DFT (PBEsol) run on hexagonal ReB2, -1% uniaxial strain along [0001] finished: avg. transverse strain ε_T = 0.149 %
DFT (PBEsol) run on Ta3Nb (Fm-3m) finished: volume per atom = 17.6 Å³ per atom
DFT (PBEsol) run on GaBP2 (P3m1), +2.4% biaxial strain in the (0001) plane finished: volume per atom = 16.2 Å³ per atom
DFT-LDA run on cubic Laves phase YAl2 finished: E_form = -0.57 eV per atom [experiment: formation enthalpy -160.4 kJ/mol (Calvet calorimetry)]
GW (G0W0@PBE) run on B1 BaSe, +1% biaxial strain in the (001) plane, other dimensions held finished: computed lowest direct band-gap energy E_dir = 3.283 eV [experiment: unstrained BaSe (NaCl structure, Fm-3m): smallest direct gap 3.66 eV (2 K, at X)]
MACE-MPA-0 (machine-learned potential) run on Nb2WCN2 (P-6m2) finished: stiffness matrix element C44 = 85.19 GPa, ν_H = 0.337, longitudinal sound velocity v_l (polycrystalline) = 6.508 km s⁻¹, transverse acoustic velocity v_T in polycrystalline form = 3.228 km s⁻¹, θ_D^el = 488.9 K
DFT (PBEsol) run on TaMo (Cmmm) finished: intrinsic resistivity at 300 K = 5.6 μΩ-cm
MEAM (force field) run on wurtzite AlN, +2.4% biaxial strain in the (0001) plane finished: total energy per atom referenced to zero strain = 11.76 meV/atom, average in-plane normal stress (+ tensile, − compressive) = 6.772 GPa
DFT (PBEsol) run on SrGaSnH (P3m1) finished: stiffness matrix element C33 = 53.54 GPa, stiffness matrix element C44 = 32.82 GPa, ν_H = 0.196, longitudinal sound velocity v_l (polycrystalline) = 4.064 km s⁻¹, transverse acoustic velocity v_T in polycrystalline form = 2.500 km s⁻¹, θ_D^el = 296.4 K
DFT (PBEsol) run on BeWO4 (F-43m) finished: Hill-averaged shear modulus G_H = 28.18 GPa, polycrystalline Young's modulus (Hill) = 76.27 GPa, ν_H = 0.353, longitudinal sound velocity v_l (polycrystalline) = 5.917 km s⁻¹, transverse acoustic velocity v_T in polycrystalline form = 2.819 km s⁻¹
DFT-LDA run on Li3Au (Fm-3m), -1.5% uniaxial strain along [001] finished: volume per atom = 14.4 Å³ per atom [experiment: unstrained Li3Au (Fm-3m): volume 15.64 Å³/atom (diffraction)]
PBEsol+D3 run on LaOCl (P4/nmm), at 4.5 GPa finished: effective mass of electrons = 0.60 m_e
revPBE run on WC-type NbN (P-6m2), -2% biaxial strain in the (11-20) plane finished: volume per atom = 10.7 Å³ per atom [experiment: unstrained NbN (P-6m2): volume 10.44 Å³/atom (diffraction)]
PET-OMAD-S (machine-learned potential) run on B2 TiRu finished: Hill-averaged shear modulus G_H = 103.1 GPa, polycrystalline Young's modulus (Hill) = 265.0 GPa, stiffness matrix element C11 = 396.4 GPa, stiffness matrix element C12 = 110.9 GPa, stiffness matrix element C44 = 82.69 GPa, ν_H = 0.286
rSCAN run on Li8S3O (Pm-3m) (remark: doubtful: it includes the strain energy of another functional's geometry) finished: Li2O–Li2S mixing energy (Fm-3m endmembers as reference) = 85.47 meV/atom
DFT (PBE) run on Ti2HfCN2 (I4/mmm) (remark: doubtful: it includes the strain energy of another functional's geometry) finished: E_form = -1.52 eV per atom
DFT (PBEsol) run on zinc-blende AlP (F-43m), at 6 GPa finished: effective mass of electrons = 0.30 m_e
DFT (PBEsol) run on cubic Mg2Si, -1.5% biaxial strain in the (001) plane finished: volume per atom = 20.6 Å³ per atom [experiment: unstrained Mg2Si (Fm-3m): volume 21.34 Å³/atom (diffraction)]
DFT (PBEsol) run on antifluorite Li2S (Fm-3m), at 3 GPa finished: volume per atom = 14.1 Å³ per atom [experiment: Li2S (Fm-3m) at ambient pressure: volume 15.62 Å³/atom (diffraction)]
r2SCAN meta-GGA run on NiAs-type LaI finished: θ_D^el = 223.4 K
DFT (PBEsol) run on Mg3As2 (C2/m) finished: lattice parameter a = 7.373 Å, b-axis length = 4.264 Å, c = 6.685 Å, density = 3.520 g/cm³, mean nearest-neighbor separation = 2.664 Å, average distance from As to its 7 nearest neighbors = 2.753 Å [experiment: Mg3As2 (cubic, Ia-3): density 3.148 g/cm³ (298 K)]
DFT (PBEsol) run on InGaN2 (R3m), +2.4% uniaxial strain along [0001] finished: lowest optical phonon frequency at Γ (imaginary shown as negative) = 103.8 cm-1
modified Tersoff (force field) run on hexagonal diamond Si, +0.75% shear strain between [1-100] and [11-20] finished: lowest optical phonon frequency at Γ (imaginary shown as negative) = 183.8 cm-1
DFT (PBEsol) run on YAuO2 (P6_3/mmc), on the lattice of YAgO2 finished: stiffness matrix element C33 = 293.1 GPa, stiffness matrix element C44 = 12.87 GPa, ν_H = 0.378
WC run on AlGaP2 (P-4m2) (remark: doubtful: it includes the strain energy of another functional's geometry) finished: GaP–AlP mixing energy (F-43m endmembers as reference) = 3.781 meV/atom
r2SCAN+SOC run on Ru3Ag (P4/mmm) (remark: doubtful: it includes the strain energy of another functional's geometry) finished: E_form = 0.38 eV per atom
r2SCAN meta-GGA run on YC6 (Pm-3m), on the lattice of YB6 finished: mean density of states in a window of roughly ±0.2 eV centred on E_F = 0.290 states/eV per atom
PBEsol+D3(BJ) run on famatinite Ga3AlAs4 finished: computed lowest direct band-gap energy E_dir = 1.028 eV [experiment: Ga0.75Al0.25As (alloy, F-43m): band gap 1.81 eV (film, 300 K, direct, reflectivity)]
MEAM (force field) run on fcc Ca (Fm-3m), at 3 GPa finished: volume per atom = 38.4 Å³ per atom [experiment: Ca (Fm-3m) at ambient pressure: volume 43.63 Å³/atom (299 K, diffraction)]
DFT (PBEsol) run on WVSi4 (P4/mmm) (remark: without LO-TO splitting) finished: ω_max(Γ) = 435 cm-1
r2SCAN meta-GGA run on TiTaAl2 (P4/mmm) finished: bulk elastic modulus = 143 GPa
DFT (PBEsol) run on gamma TiAl, +3% biaxial strain in the (001) plane finished: volume per atom = 16.1 Å³ per atom